We ran HSE06 hybrid DFT on Si7Ge9 (P3m1, No. 156) (+2.4% strain along [0001], no Poisson relaxation) and found that its theoretical lowest direct band-gap energy E_dir is 1.032 eV, its E_strained − E_unstrained is 7.431 meV per atom and its uniaxial normal stress (compression negative) is 4.494 GPa.

When Ga3AlN4 (I-42m) (+1.2% biaxial strain in the (001) plane) is calculated with GGA-PBEsol, the theoretical lowest direct band-gap energy E_dir is 2.194 eV. Experimentally, Ga3AlN4 (alloy, P63mc) has a band gap of 3.95 eV (film, 106 nm, 300 K, spectroscopic ellipsometry).

We ran DD-r2SCANH on Mg2CuAlSe4 (I-42m) (-1.5% biaxial strain in the (100) plane) and found that its theoretical lowest direct band-gap energy E_dir is 3.293 eV.

We ran GGA-PBEsol on SiC (Imm2) (-0.8% biaxial strain in the (100) plane) and found that its theoretical lowest direct band-gap energy E_dir is 1.504 eV. In experiments on unstrained SiC (3C, F-43m), the smallest direct gap is 6.0 eV (298 K).